Calculated properties

We ran SevenNet-l3i5 (machine-learned potential) on ZnKAs (P6_3/mmc) and found that its volume is 28 Å^3/atom. Experiment gives ZnKAs (P63/mmc) a volume of 26.43 Å³/atom (diffraction).

When CoNiK2H6 (P-3m1) is calculated with DFT-PBEsol (remark: without LO-TO splitting), the ω_max(Γ) is 1561 cm^-1.

We ran DFT (r2SCAN) on ZrLaN2 (P4/mmm) and found that its C13 is 99.36 GPa, its C33 is 352.7 GPa, its C44 is 106.9 GPa, its polycrystalline Poisson's ratio ν (Hill average) is 0.253, its polycrystalline longitudinal elastic wave velocity vl is 6.749 km s⁻¹ and its transverse wave speed cT in a polycrystalline solid is 3.881 km s⁻¹.

When TiScNa2O4 (P2/m) is calculated with LAK, the net magnetic moment μ is 0.1 μB per atom.

When Ir4MnGd2As3 (P-4m2) is calculated with LDA+U, the mean density of states in a window of roughly ±0.2 eV centred on EF is 0.482 states/eV per atom, the spin polarization near the Fermi level is 17.26 % and the largest on-site spin moment is 6.906 Bohr magnetons.

We ran v2-sregTM on Al2CoFe4 (R-3m) and found that its net magnetic moment μ is 1.2 μB per atom.

When TaCoAgAl (F-43m) is calculated with MACE-MPA-0 (machine-learned potential), the lowest zone-center optical phonon frequency (negative if imaginary) is 79.16 cm^-1.

We ran DFT (r2SCAN) on PbZnCu2S4 (Ama2) and found that its volume is 21 Å^3/atom.

We ran DFT-PBEsol on Tl5ScLu4 (P4/mmm) and found that its mean density of states in a window of roughly ±0.2 eV centred on EF is 0.850 states/eV per atom.

When CaBa3Se4 (P4/mmm) is calculated with hybrid DFT (HSE06), the C33 is 90.39 GPa, the C44 is 18.02 GPa, the polycrystalline Poisson's ratio ν (Hill average) is 0.251, the polycrystalline longitudinal elastic wave velocity vl is 3.936 km s⁻¹, the transverse wave speed cT in a polycrystalline solid is 2.271 km s⁻¹ and the elastic-constant Debye temperature TD is 231.2 K.

When Y2Ir2Co (Immm) (at 5 GPa) is calculated with N12, the mean density of states in a window of roughly ±0.2 eV centred on EF is 1.027 states/eV per atom, the spin polarization near the Fermi level is -42.98 % and the largest on-site spin moment is 0.878 Bohr magnetons.

We ran hybrid DFT (HSE06) on gamma-MnS (P63mc) (remark: not the ground state; doubtful) and found that its theoretical band gap Eg is 1.9 eV.